{"compound": "ZnLaP", "space_group": "P63/mmc, #194", "method": "PET-OMAD-S (machine-learned potential)", "C44 [GPa]": 70.01, "isotropic Poisson ratio (VRH)": 0.228, "vL (polycrystal) [km/s]": 4.979, "shear sound speed (polycrystalline) [km/s]": 2.957, "θD from elastic constants [K]": 357.5}
{"compound": "CoBa2PO6", "space_group": "Fm-3m, #225", "system": "spins alternating (001) planes", "method": "r2SCAN meta-GGA", "remark": "doubtful: the result may have an error that comes from the set-up or the analysis", "maximum site-projected spin moment [Bohr magnetons]": 2.781}
{"compound": "Ni2TeSe3", "space_group": "Pm, #6", "method": "r2SCAN+D3(BJ)", "electronic DOS in a window of about ±0.4 eV centered on the Fermi energy [states/eV per atom]": 0.463}
{"compound": "Bi2CdPb2", "space_group": "I4/mmm, #139", "method": "PET-OMAD-S (machine-learned potential)", "lowest optical phonon frequency at Γ (imaginary shown as negative) [1/cm]": 15.85}
{"compound": "Rb3PoF", "space_group": "Pm-3m, #221", "method": "HSE06 hybrid DFT", "enthalpy of formation [eV/atom]": -1.73}
{"compound": "alpha-silver gallium oxide", "system": "-0.8% uniaxial strain along [0001]", "method": "DFT-LDA", "cell volume per atom [A^3/atom]": 11.5, "observed": "unstrained AgGaO2 (Pna21): volume 13.59 Å³/atom (293 K, diffraction)"}
{"compound": "lead hafnate", "space_group": "Ima2, #46", "method": "DFT (PBEsol)", "cell volume per atom [A^3/atom]": 14.9, "observed": "PbHfO3 (Pbam): volume 14.12 Å³/atom (diffraction)"}
{"compound": "InZn2Sb2", "space_group": "I4/mmm, #139", "method": "DFT (PBEsol)", "electronic DOS in a window of about ±0.2 eV centered on the Fermi energy [states/eV per atom]": 0.346}
{"compound": "ZnAg2Ti4Mg", "space_group": "R-3m, #166", "method": "HSE06 hybrid DFT", "theoretical E_gap [eV]": 0.00}
{"compound": "NiCoCl6", "space_group": "R3m, #160", "method": "BEEF-vdW", "spin polarization around the Fermi energy [%]": 53.10, "maximum site-projected spin moment [Bohr magnetons]": 0.813}
{"compound": "Cu3HgTe4", "space_group": "P-43m", "method": "SevenNet-l3i5 (machine-learned potential)", "vL (polycrystal) [km/s]": 2.952, "shear sound speed (polycrystalline) [km/s]": 1.270, "θD from elastic constants [K]": 146.5}
{"compound": "MnFe11Co4Pd2Ni2", "space_group": "I4mm", "system": "on the lattice of MnFe11Pt4Pd2Ni2", "method": "BEEF-vdW", "magnetic moment per atom [μB per atom]": 2.08}
{"compound": "Ga2NiMg6", "space_group": "P-62m, #189", "method": "SevenNet-l3i5 (machine-learned potential)", "remark": "without LO-TO splitting", "maximum zone-center phonon frequency (no LO-TO splitting) [1/cm]": 234}
{"compound": "Cu3V", "space_group": "P63/mmc, #194", "method": "r2SCAN meta-GGA", "enthalpy of formation [eV/atom]": 0.13}
{"compound": "ZnFe2Co", "space_group": "P4mm, #99", "method": "HSE06 hybrid DFT", "magnetic moment per atom [μB per atom]": 1.91}
{"compound": "BiGd4SbN4", "space_group": "P4/mmm, #123", "method": "r2SCAN meta-GGA", "theoretical E_gap [eV]": 0.00}